compound & space group & case & functional & remark & result & measured \\
\hline
SrCaSc4O8 & F-43m & +2.25% biaxial strain in the (110) plane, other dimensions held & PET-OMat-S (machine-learned potential) & - & lowest optical phonon frequency at Γ (imaginary shown as negative) 134.4 1/cm & - \\
CaHfIrAl & F-43m, #216 & - & DFT (r2SCAN) & - & lowest optical phonon frequency at Γ (imaginary shown as negative) 127.5 1/cm & - \\
Zn2SiGeSe6 & R3 & +1.5% uniaxial strain along [0001] & HSE06+D3(BJ) & - & calculated E$_{g}$^dir 1.143 eV; energy relative to the unstrained structure 0.639 meV per atom; σ$_{uniaxial}$ (tensile > 0) 0.619 GPa & - \\
MgCrCl$_{6}$ & R-3, #148 & - & DFT (r2SCAN) & - & lowest optical phonon frequency at Γ (imaginary shown as negative) 107.8 1/cm & - \\
BaHgS2 & R-3m & - & GW (G0W0@r2SCAN) & - & calculated E$_{g}$^dir 4.858 eV & - \\
InAl$_{4}$P$_{3}$As$_{2}$ & Imm2, #44 & -1.2% biaxial strain in the (001) plane & DFT (PBEsol) & - & lowest optical phonon frequency at Γ (imaginary shown as negative) 62.68 1/cm & - \\
ZrSi5C4Ge2 & P3m1 & - & PET-MAD-S 1.6 (machine-learned potential) & without LO-TO splitting & highest Γ-point phonon frequency 856 1/cm & - \\
ordered Cd$_{0.6}$Hg$_{0.4}$S & R3m, #160 & - & DFT (r2SCAN) & - & volume per atom 26 Å^3/atom & - \\
CaRuRhP$_{2}$ & I-4m2, #119 & - & DFT (PBEsol) & - & compression modulus 138 GPa & - \\
Pt3STeSe4 & P1 & - & r2SCAN+D3(BJ) & - & near-Fermi-level density of states (DOS, window half-width ≈ 0.4 eV) 0.212 states/eV per atom; maximum zone-centre phonon frequency ω$_{max}$ of the modelled cell 294.6 1/cm; ΔE$_{mix}$ vs. R3 Pt$_{3}$SSe$_{5}$ and R3 Pt$_{3}$STe$_{5}$ 8.708 meV per atom & - \\
SnSi7 & P3m1 & - & DFT (r2SCAN) & - & length of lattice vector a 3.925 Å; unit-cell parameter c 13.05 Å; volumetric mass density 3.007 g/cc; average nearest-neighbour interatomic distance 2.388 Å & - \\
Bi$_{2}$OS$_{2}$ & P4/nmm, #129 & +2% biaxial strain in the (001) plane & HSE06+D3 & - & calculated E$_{g}$^dir 1.290 eV; energy relative to the unstrained structure 9.728 meV per atom; mean in-plane normal stress in the tension-positive convention 3.694 GPa & Bi2OS2 (P4/nmm): optical gap 0.99 eV (from a Tauc plot that assumes a direct transition, at an unstated temperature, by diffuse reflectance, on a powder) \\